Formula & Space group & Case & Functional & Remark & Result & measured \\
\hline
rock-salt hafnium nitride & #225 & - & PET-OMat-S (machine-learned potential) & - & E$_f$ -1.81 eV per atom & formation enthalpy = -88.2 kcal/mol, or -1.91 eV/atom (B1, 298 K) \\
TaRu$_2$Al & #123 & (110) surface, thickness t = 4.4 Å & DFT (PBEsol) & doubtful: it includes the strain energy of another functional's geometry & surface energy σ 2.69 J m-2 & - \\
ordered Hf$_{0.25}$Ti$_{0.75}$ & - & (0001) thin film, ~9 Å thick, outermost Hf replaced by In & DFT-LDA & - & net spin moment 0.03 μB per atom & - \\
NaCuAs & #194 & neutral Cu$_\text{Na}$, 24-atom cell, μ$_i$ = μ$_i$(pure element) & PET-MAD-S 1.6 (machine-learned potential) & - & formation energy E$_f$ 2.03 eV & - \\
NaSbTe2 & P3m1 & (11-20) surface, 15.6 Å film & optB86b-vdW & doubtful: the cells may differ in a second way, such as a distortion that only some of them made, so their differences needn't come from the stated change & calculated direct band gap 0.884 eV & bulk NaSbTe2 (alloy, Fm-3m): band gap = 0.47 eV \\
Mo$_2$C (dimolybdenum carbide) & #60 & B$_\text{C}$, 25% B substitution & r2SCAN meta-GGA & - & near-Fermi-level density of states (DOS, window half-width ≈ 0.4 eV) 0.506 states/eV per atom & - \\
MoOS & P4/nmm & sheet, 1 layer & DFT-LDA & - & cleavage energy 0.33 J m-2 & - \\
CoAgCu$_2$Al$_6$ & #156 & (11$\bar{2}$0) surface, thickness t = 8.3 Å & DFT (PBEsol) & - & surface energy σ 1.35 J m-2 & - \\